Simulation summary

Task: estimate the LDA (VWN) result for 1T-tantalum diselenide (+1.6% [11-20] uniaxial strain, lateral dimensions fixed).
Answer: calculated E_gap 0.0 eV
In the lab, unstrained TaSe2 (P63/mmc) shows a band gap of 0 eV (a metal, no gap).

Q: What does LDA give for TiPb₂S₃Se₃ (space group P3m1)?
A: The calculated E_gap is 0.0 eV.

Q: What does B3LYP+SOC give for zircon-type LuVO4 (space group I41/amd)?
A: The calculated E_gap is 4.8 eV.
Measurements on it find a band gap of 3.79 eV (normal-incidence reflectance maximum).

Task: estimate the rev-vdW-DF2 result for NbS₂F₂ (space group P-1) (under an applied pressure of 1 GPa).
Answer: calculated E_gap 1.5 eV

Q: What does HSE06 give for Ru2Ge3 (space group P-4c2) (at 6 GPa)?
A: The calculated E_gap is 0.7 eV.
Measurements on Ru2Ge3 (tetragonal (high-temperature), P-4c2) at ambient pressure find a band gap of 0.34 eV (high-temperature phase, from resistivity, resistivity vs temperature).

Task: estimate the HSE06 result for CaPdAgGa (space group R3m) (fixed CaPdCuGa cell).
Answer: calculated E_gap 0.0 eV

Q: What does GAM give for InAl2N3 (space group Imm2) (+0.5% biaxial strain in the (010) plane)?
A: The calculated E_gap is 1.7 eV.

Task: estimate the WC result for InGaAl2N4 (space group P-42m).
Answer: calculated E_gap 1.9 eV

Q: What does HSE06 give for Ba₂LaNbO₆ (space group R-3) (ε_biax = -0.8% in the (0001) plane)?
A: The calculated E_gap is 4.7 eV.

Task: estimate the AK13 result for ZrP₂O₆F₂ (space group P-3m1).
Answer: calculated E_gap 4.8 eV

Q: What does evGW0@r²SCAN give for AlB₃N₄ (space group P-4m2) ([110] axis strained uniaxially by +1.5%)?
A: The calculated E_gap is 4.9 eV.

Task: estimate the HSE06 result for ordered GaAs₀.₅Sb₀.₅ (space group Cm).
Answer: calculated E_gap 0.8 eV
Experiment gives GaAs0.5Sb0.5 (alloy, F-43m) a band gap of 0.81 eV.

Task: estimate the mBJ result for K3InI4 (space group I4/mmm) (+1% uniaxial strain along [100]).
Answer: calculated E_gap 2.8 eV

Task: estimate the LAK result for Ca₂HfZrSb₄ (space group P2/m).
Answer: calculated E_gap 0.0 eV

Task: estimate the r2SCAN result for La3As2Se (space group Immm).
Answer: calculated E_gap 0.0 eV

Q: What does GW (G₀W₀@PBE) give for ordered AlAs₀.₅Sb₀.₅ (space group P3m1) (ε_biax = -2.4% in the (10-10) plane)?
A: The calculated E_gap is 0.9 eV.

Q: What does r2SCAN give for Ag₂Al (space group Cmcm)?
A: The calculated E_gap is 0.0 eV.

Q: What does TASK give for CsPbBiBr₆ (space group P312) (fixed CsPbBiCl₆ cell)?
A: The calculated E_gap is 4.2 eV.

Q: What does SCAN+rVV10 give for BaCdTe₂ (space group I-4m2) (fixed BaCuTe₂ cell)?
A: The calculated E_gap is 0.0 eV.

Q: What does PBEsol+D3(BJ)+SOC give for In3Al3P2As4 (space group P3m1)?
A: The calculated E_gap is 0.4 eV.

Task: estimate the HSE06 result for wurtzite zinc telluride (space group P6₃mc) (ε_biax = +2.4% in the (0001) plane).
Answer: calculated E_gap 2.1 eV
In the lab, ZnTe (P63mc) shows a band gap of 2.3 eV (nanostructure, micro-photoluminescence of single nanowires at room temperature).

Q: What does rMS-RPBEl give for Ti₂IrAg (space group P4/mmm) (fixed Sc₂IrAg cell)?
A: The calculated E_gap is 0.0 eV.

Task: estimate the AM05 result for Mg₂HfZr₃In₆ (space group I4mm) (under an applied pressure of 4.5 GPa).
Answer: calculated E_gap 0.0 eV

Q: What does PBEsol+DMFT give for Ni₆SiGa (space group P4/mmm)?
A: The calculated E_gap is 0.0 eV.

Q: What does PBEsol+D3 give for NaH₂I (space group P2₁/m)?
A: The calculated E_gap is 4.5 eV.

Task: estimate the r²SCAN50 result for In₅NP₂As₂ (space group R3m) (ε_biax = -1.6% in the (0001) plane).
Answer: calculated E_gap 1.4 eV

Q: What does AM05 give for scandium(III) sulfide (space group R-3c) (ε_biax = -0.8% in the (11-20) plane)?
A: The calculated E_gap is 1.4 eV.
Experiment gives unstrained Sc2S3 (Fddd) a band gap of 2.78 eV.

Q: What does r2SCAN give for Sr3N2 (space group P-3m1)?
A: The calculated E_gap is 0.0 eV.

Task: estimate the DD-RSH-CAM result for Zn₃S₂Te (space group I-4m2) ([001] axis strained uniaxially by -1%).
Answer: calculated E_gap 2.5 eV

Q: What does ωB97X give for RbKAu4P2 (space group I-4)?
A: The calculated E_gap is 4.8 eV.

Q: What does HSE06 give for Hf₃GeO₈ (space group Immm)?
A: The calculated E_gap is 4.0 eV.

Task: estimate the LDA result for Cs₃KAuCl₃ (space group P4/mmm).
Answer: calculated E_gap 2.7 eV